When LiBeBi intermetallic (space group Pnma, no. 62) is calculated with HSE, the calculated E$_g$ is 0.62 eV. We ran HSE on OsTeS (space group Pmn2$_1$, no. 31) and found that its calculated E$_g$ is 1.43 eV. When Be$_4$AlAsSe$_4$ (space group I-4, no. 82) is calculated with HSE, the calculated E$_g$ is 2.78 eV. We ran HSE on KSrF$_3$ (potassium strontium fluoride) (space group R3c, no. 161) and found that its calculated E$_g$ is 8.29 eV. When ThNiAsPo2 (space group Cmcm) is calculated with r²SCAN+rVV10, the calculated E$_g$ is 0.00 eV. When BeTe (space group F-43m) is calculated with HSE, the calculated E$_g$ is 2.66 eV. In the lab, BeTe (F-43m) shows a band gap of 2.7 eV (zincblende). We ran r²SCAN on Cs$_2$Ge$_2$O$_3$ (space group R-3m, no. 166) and found that its calculated E$_g$ is 1.43 eV. We ran G0W0 with spin-orbit coupling on Ga$_2$IBr (space group P-1, no. 2) and found that its calculated E$_g$ is 1.59 eV. When Y$_6$UO$_{12}$ (yttrium uranium oxide) (space group R-3, no. 148) is calculated with r²SCAN, the calculated E$_g$ is 2.17 eV. When SrHgSbH (space group P3m1) is calculated with HSE, the calculated E$_g$ is 0.79 eV. We ran HSE on beta-BaZn$_2$P$_2$ and found that its calculated E$_g$ is 0.49 eV. When LaLuO2Te (space group P4/nmm) is calculated with HSE, the calculated E$_g$ is 2.07 eV. When VFeIrBe (space group F-43m) is calculated with r²SCAN, the calculated E$_g$ is 0.00 eV. When Sr(HF)$_2$(HF$_2$)F (space group P1, no. 1) is calculated with HSE, the calculated E$_g$ is 9.53 eV. We ran r²SCAN+rVV10 on NaHgAs (sodium mercury arsenide) (space group Cmcm, no. 63) and found that its calculated E$_g$ is 1.20 eV. When Tl$_2$Pd$_3$S$_4$ (thallium palladium sulfide) (space group Fmmm, no. 69) is calculated with HSE, the calculated E$_g$ is 1.32 eV. We ran GW (G0W0 from r²SCAN) on SiH2 (space group Cmcm) (start: r²SCAN) and found that its calculated E$_g$ is 4.92 eV. When Cs$_2$Pt intermetallic (space group P-3m1, no. 164) is calculated with r²SCAN, the calculated E$_g$ is 1.43 eV. When Y$_4$GeS$_3$ (space group R-3m, no. 166) is calculated with r²SCAN, the calculated E$_g$ is 0.00 eV. We ran HSE on Rb$_3$Sn$_2$O$_3$Br (space group P-3m1, no. 164) and found that its calculated E$_g$ is 3.15 eV. We ran HSE on Na3AlH6 (space group P21/c) and found that its calculated E$_g$ is 4.06 eV. When Cs$_2$PtP$_2$ (cesium platinum phosphide) (space group Cmcm, no. 63) is calculated with HSE, the calculated E$_g$ is 1.50 eV. We ran r²SCAN on Sr2ZrO3 (space group Immm) and found that its calculated E$_g$ is 0.00 eV. When GaAsCl$_8$ (space group F-43m, no. 216) is calculated with HSE, the calculated E$_g$ is 1.97 eV.